DFT results

Within PET-OMat-S (machine-learned potential), Zn₃Cs₂N₂S in #191 is found to have a volume of 30.7 Å³ per atom. Within DFT-PBE, GaIn₃O₆ in #148 is found to have a volume of 12.3 Å³ per atom. Within DFT-PBE, SnSiGe2 in P-4m2 is found to have a volume of 25.7 Å³ per atom. rock-salt AgCl in #225 (+0.8% strain applied along the [001] axis) was studied in MACE-MPA-0 (machine-learned potential), where its volume equals 22.3 Å³ per atom. As measured, unstrained AgCl (Fm-3m) has a volume of 21.33 Å³/atom (diffraction).